crystal & space group & theory & result & experiment \\
\hline
sarcopside-type Co3(PO4)2 & P21/c & r²SCAN+U and HSE06 & electronic part of the relative permittivity (ε$_{el}$) 3.08; lattice contribution to the permittivity ε$_{latt}$ 4.00; refractive index 1.75; birefringence 0.086; sub-bandgap reflectance 0.075; electronic part of the polarisability (α$_{el}$) 14.2 Å³ per formula unit & - \\
Li3GaN2 & Ia-3 & HSE06 & electronic part of the relative permittivity (ε$_{el}$) 4.58; refractive index 2.14; birefringence 0.000; sub-bandgap reflectance 0.132; electronic part of the polarisability (α$_{el}$) 7.09 Å³ per formula unit & - \\
ZnMoN2 & P63/mmc & HSE06 & electronic part of the relative permittivity (ε$_{el}$) 12.6; refractive index 3.54; birefringence 0.924; sub-bandgap reflectance 0.313; electronic part of the polarisability (α$_{el}$) 7.41 Å³ per formula unit & - \\
CuInAl$_{4}$S$_{8}$ & R3m & HSE06 & electronic part of the relative permittivity (ε$_{el}$) 6.04; refractive index 2.46; birefringence 0.021; sub-bandgap reflectance 0.178; electronic part of the polarisability (α$_{el}$) 38.8 Å³ per formula unit & - \\
high-temperature clinoenstatite (magnesium metasilicate) & C2/c & HSE06 & electronic part of the relative permittivity (ε$_{el}$) 2.63; refractive index 1.62; birefringence 0.009; sub-bandgap reflectance 0.056; electronic part of the polarisability (α$_{el}$) 4.51 Å³ per formula unit & MgSiO3 (Pbca): electronic permittivity 2.76 (along a, 60 K, polarised infrared reflectance); MgSiO3 (enstatite (orthorhombic)): refractive index 1.65 (at 589 nm, single value); MgSiO3 (enstatite, Pbca): size of the birefringence 0.009 (single crystal, at 589 nm, natural mineral, gamma minus alpha) \\
FeInF$_{6}$ & P$\bar{3}$1c & HSE06 & electronic part of the relative permittivity (ε$_{el}$) 2.38; refractive index 1.54; birefringence 0.032; sub-bandgap reflectance 0.046; electronic part of the polarisability (α$_{el}$) 7.89 Å³ per formula unit & - \\
triclinic CoSeO4·5H2O & P-1 & r²SCAN+U+rVV10 and HSE06 & electronic part of the relative permittivity (ε$_{el}$) 2.45; lattice contribution to the permittivity ε$_{latt}$ 2.93; refractive index 1.56; birefringence 0.025; sub-bandgap reflectance 0.049; electronic part of the polarisability (α$_{el}$) 14.4 Å³ per formula unit & - \\
CuAu-type copper indium ditelluride & - & r²SCAN and r²SCAN+rVV10 & electronic part of the relative permittivity (ε$_{el}$) 11.8; lattice contribution to the permittivity ε$_{latt}$ 2.25; refractive index 3.44; birefringence 0.125; sub-bandgap reflectance 0.302; electronic part of the polarisability (α$_{el}$) 22.3 Å³ per formula unit & CuInTe2 (I-42d): electronic permittivity 9.2 (298 K), refractive index 3.05 (300 K, long-wavelength limit) \\
YZnAsO & P4/nmm & HSE06 & electronic part of the relative permittivity (ε$_{el}$) 8.50; refractive index 2.92; birefringence 0.440; sub-bandgap reflectance 0.239; electronic part of the polarisability (α$_{el}$) 11.7 Å³ per formula unit & - \\
RbNa$_{7}$Co$_{2}$O$_{6}$ & C2/m & HSE06 & electronic part of the relative permittivity (ε$_{el}$) 2.96; refractive index 1.72; birefringence 0.050; sub-bandgap reflectance 0.070; electronic part of the polarisability (α$_{el}$) 23.4 Å³ per formula unit & - \\
La2MgIrO6 & R-3 & PBEsol+U & electronic part of the relative permittivity (ε$_{el}$) 7.18; lattice contribution to the permittivity ε$_{latt}$ 17.0; refractive index 2.68; birefringence 0.288; sub-bandgap reflectance 0.208; electronic part of the polarisability (α$_{el}$) 19.6 Å³ per formula unit & - \\
FeC6O4Cl2·3H2O & C2/c & r²SCAN+U+rVV10 and HSE06 & electronic part of the relative permittivity (ε$_{el}$) 3.83; lattice contribution to the permittivity ε$_{latt}$ 3.50; refractive index 1.96; birefringence 0.746; sub-bandgap reflectance 0.105; electronic part of the polarisability (α$_{el}$) 26.7 Å³ per formula unit & - \\
La$_{4}$CrOS$_{6}$ & Cm & HSE06 & electronic part of the relative permittivity (ε$_{el}$) 6.41; refractive index 2.53; birefringence 0.044; sub-bandgap reflectance 0.188; electronic part of the polarisability (α$_{el}$) 41.0 Å³ per formula unit & - \\
RbNa2BO3 & Pmmn & r²SCAN & electronic part of the relative permittivity (ε$_{el}$) 2.50; lattice contribution to the permittivity ε$_{latt}$ 3.95; refractive index 1.58; birefringence 0.049; sub-bandgap reflectance 0.051; electronic part of the polarisability (α$_{el}$) 7.58 Å³ per formula unit & - \\
SrCuAlSe$_{3}$ & P2$_{1}$/m & HSE06 & electronic part of the relative permittivity (ε$_{el}$) 6.63; refractive index 2.58; birefringence 0.236; sub-bandgap reflectance 0.194; electronic part of the polarisability (α$_{el}$) 20.8 Å³ per formula unit & - \\
SnV$_{3}$O$_{8}$ & Cm & HSE06 & electronic part of the relative permittivity (ε$_{el}$) 5.29; refractive index 2.30; birefringence 0.307; sub-bandgap reflectance 0.155; electronic part of the polarisability (α$_{el}$) 20.5 Å³ per formula unit & - \\